According to LDA, SrLa₂SnO₆ in R-3, no. 148 (remark: doubtful: it includes the strain energy of another functional's geometry) has an E_form of -3.13 eV atom⁻¹.
According to mBEEF, Ga₅P₄Sb in Imm2, no. 44 (+0.5% (100) biaxial strain) has an atomic volume of 22.1 Å3/atom.
According to r2SCAN+D3(BJ), SbGaSe₂Te in Cm, no. 8 has an E_form of -0.31 eV atom⁻¹.
At the r2SCAN+D3(BJ) level, tetragonal scheelite bismuth vanadate (-1% [001] uniaxial strain) shows an atomic volume of 12.5 Å3/atom. Measurements on unstrained BiVO4 (Pbcn) find a volume of 13.51 Å³/atom (diffraction).